Within PET-OMat-S (machine-learned potential), orthorhombic TiAgGa intermetallic (Amm2, #38) is found to have a shear modulus (Hill average) of 51.46 GPa, a Young's modulus (Hill average) of 133.0 GPa, a highest zone-centre vibration of the computed cell of 217.9 cm⁻¹, a Poisson's ratio (Hill average) of 0.292, a longitudinal speed of sound in a polycrystal of 4.846 km/s and a transverse speed of sound in a polycrystal of 2.627 km/s.
orthorhombic Cs$_2$KNaOI$_2$ (Immm, #71) was studied in GGA-PBEsol, where its shear modulus (Hill average) equals 4.48 GPa, its Young's modulus (Hill average) equals 12.10 GPa, its highest zone-centre vibration of the computed cell equals 268.3 cm⁻¹, its Poisson's ratio (Hill average) equals 0.352, its longitudinal speed of sound in a polycrystal equals 2.250 km/s and its transverse speed of sound in a polycrystal equals 1.075 km/s.
monoclinic ordered Sn$_{0.5}$Ge$_{0.25}$Si$_{0.25}$ (C2/m, #12) was studied in GFN1-xTB (tight binding), where its shear modulus (Hill average) equals 24.73 GPa, its Young's modulus (Hill average) equals 64.72 GPa, its Poisson's ratio (Hill average) equals 0.309, its Vickers hardness (empirical estimate) equals 3.734 GPa, its longitudinal speed of sound in a polycrystal equals 4.161 km/s and its transverse speed of sound in a polycrystal equals 2.189 km/s.
tetragonal Zr$_2$Co intermetallic (I4/mmm, #139) was studied in EAM (force field), where its shear modulus (Hill average) equals 42.63 GPa, its Young's modulus (Hill average) equals 114.5 GPa, its elastic constant C11 equals 150.0 GPa, its elastic constant C12 equals 97.57 GPa, its elastic constant C13 equals 110.8 GPa and its elastic constant C33 equals 155.9 GPa.
orthorhombic Al$_3$As$_2$Sb (Imm2, #44) was studied in GGA-PBEsol, where its shear modulus (Hill average) equals 35.61 GPa, its Young's modulus (Hill average) equals 90.32 GPa, its Poisson's ratio (Hill average) equals 0.268, its Vickers hardness (empirical estimate) equals 5.377 GPa and its longitudinal speed of sound in a polycrystal equals 5.344 km/s.
monoclinic MgZnSn$_2$As$_4$ (magnesium zinc tin arsenide) (Pc, #7) was studied in GGA-PBEsol, where its shear modulus (Hill average) equals 25.29 GPa, its Young's modulus (Hill average) equals 65.84 GPa, its Poisson's ratio (Hill average) equals 0.302, its longitudinal speed of sound in a polycrystal equals 4.239 km/s and its transverse speed of sound in a polycrystal equals 2.259 km/s.
Within SevenNet-l3i5 (machine-learned potential), KZn2Cd2As3 (R-3m) is found to have a shear modulus (Hill average) of 13.95 GPa, a Young's modulus (Hill average) of 36.75 GPa, an elastic constant C11 of 65.58 GPa, an elastic constant C12 of 34.84 GPa, an elastic constant C13 of 18.15 GPa and an elastic constant C33 of 42.29 GPa.
When SnO2 (P42/mnm) is measured, the shear modulus is 101.7 GPa, the Young's modulus is 263 GPa (298 K), the C11 is 261.7 GPa (cassiterite (rutile structure), 298 K), the C12 is 177.2 GPa (single crystal), the C13 is 155.5 GPa (single crystal) and the C33 is 449.6 GPa (single crystal). Within PET-OMAD-S (machine-learned potential), rutile SnO2 (P42/mnm) is found to have a shear modulus (Hill average) of 47.76 GPa, a Young's modulus (Hill average) of 131.8 GPa, an elastic constant C11 of 187.1 GPa, an elastic constant C12 of 185.6 GPa, an elastic constant C13 of 136.5 GPa and an elastic constant C33 of 387.4 GPa.